[DFT-r2SCAN] Ni1 Se1 [P4₂/mmc], -3% strain applied along the [001] axis: volume per atom = 18.5 Å³/atom [experimental value: unstrained Ni1 Se1 (P63/mmc): volume = 15.55 Å³/atom (diffraction)]
[PET-OMAD-S (machine-learned potential)] Ba2ZrTiO6 [P4/mmm], -1% uniaxial strain along [110]: volume per atom = 13.5 Å³/atom
[rigid-ion Morse (force field)] O9 Sr3 Ti2 Zr1 [P3̄m1], +1.5% strain applied along the [0001] axis: volume per atom = 12.9 Å³/atom
[RPBE] Cd1 Cu2 O3 [P3m1]: volume per atom = 13.9 Å³/atom
[GFN1-xTB (tight binding)] Cd1 Ga4 O8 Zn1 [F4̄3m]: volume per atom = 11.9 Å³/atom
[DFT-PBEsol] WMoO6 [P4mm], +2% biaxial strain in the (001) plane: volume per atom = 14.3 Å³/atom
[SevenNet-l3i5 (machine-learned potential)] spinel Sn₃N₄ [Fd3̄m]: volume per atom = 13.7 Å³/atom
[r2SCAN+rVV10] InBN2 [Aem2]: volume per atom = 11.2 Å³/atom
[DFT-PBE] LaNi4Sn2 [I4/mcm]: volume per atom = 17.0 Å³/atom
[DFT-PBE] O6 Sn1 Sr2 Ti1 [I4/m]: volume per atom = 13.0 Å³/atom
[PBEsol+D3] Mg1 O2 Sn1 [P4mm]: volume per atom = 16.3 Å³/atom
[DFT-PBEsol] Ge3 Si3 Sn2 [P3m1], pressurized to 4 GPa: volume per atom = 23.1 Å³/atom